Computed values

formula & symmetry & case & functional & remark & atomic volume [Å3/atom] & experiment \\
\hline
Co2Pd & P-3m1 & - & DFT-LDA & - & 12 & - \\
MoWTa & Fmm2 & - & MACE-MPA-0 (machine-learned potential) & - & 17 & - \\
Mg2PbSbBr3 & P4/mmm & - & PET-OMat-S (machine-learned potential) & - & 31 & - \\
ZrAl$_2$SrO$_6$ & Imm2 & - & MACE-MPA-0 (machine-learned potential) & - & 11 & - \\
phoenicochroite (Pb$_2$CrO$_5$) & - & uniaxially strained by +0.8% along [100] & PET-MAD-S 1.6 (machine-learned potential) & - & 16 & unstrained Pb2CrO5 (C2/m): volume = 15.86 Å³/atom (diffraction) \\
NiPd$_2$Co & Cmmm & - & DFT (PBE) & - & 13 & - \\
HfSnTe4 & #74 & - & MACE-MPA-0 (machine-learned potential) & - & 34 & - \\
CoGa2Te4 & P-42m & - & DFT (PBE) & - & 30 & - \\
TiN & - & uniaxially strained by +0.8% along [111] & DFT (PBE) & - & 10 & unstrained TiN (Fm-3m): volume = 9.51 Å³/atom (diffraction) \\
PbMg & Pmma & (001) plane strained biaxially by -1.5% & EAM (force field) & doubtful: it relaxed to a cell whose proportions differ from the given one's by over 8% & 25 & - \\
Cs2TlNiF6 & Fm-3m & - & PBE+U & - & 18 & - \\
TaNa$_2$O$_3$ & C2/m & - & PET-OMat-S (machine-learned potential) & - & 12 & - \\
In$_4$Se$_3$S & P3m1 & - & PBE+D3(BJ) & - & 29 & - \\
ilmenite-type SnZnO$_3$ & R$\bar{3}$ & - & DFT (PBE) & - & 12 & - \\
tetragonal WSi$_2$ & - & - & DFT (PBEsol) & - & 13 & volume = 13.48 Å³/atom (diffraction) \\
AlGa$_2$P$_3$ & P3m1 & - & MACE-MPA-0 (machine-learned potential) & - & 21 & - \\
Bi$_3$Se$_4$ & R$\bar{3}$m & uniaxially strained by +0.8% along [1$\bar{1}$00] & PBE+D3(BJ) & - & 28 & unstrained Bi3Se4 (R-3m): volume = 29.67 Å³/atom (diffraction) \\
HfNbTi2O8 & Cmm2 & under 5 GPa & PET-OMat-S (machine-learned potential) & - & 11 & - \\
Zn$_3$Ca$_2$O$_5$ & Immm & under an applied pressure of 4 GPa & DFT (PBE) & - & 12 & - \\
FeSr$_3$TeO$_7$ & I4mm & - & DFT (PBE) & - & 15 & - \\
NaI & Fm-3m & at 1 GPa & DFT-LDA & - & 29 & NaI (Fm-3m) at ambient pressure: volume = 33.90 Å³/atom (diffraction) \\
Sn$_7$Si$_9$ & R3m & (0001) plane strained biaxially by -3% & DFT-LDA & - & 24 & - \\
GaIn$_3$Te$_3$Se & Immm & uniaxially strained by +1.6% along [100] & DFT (PBEsol) & - & 27 & - \\
Sn$_3$MgO$_4$ & Amm2 & - & DFT (PBEsol) & doubtful: the cells may differ in a second way, such as a distortion that only some of them made, so their differences needn't come from the stated change & 16 & - \\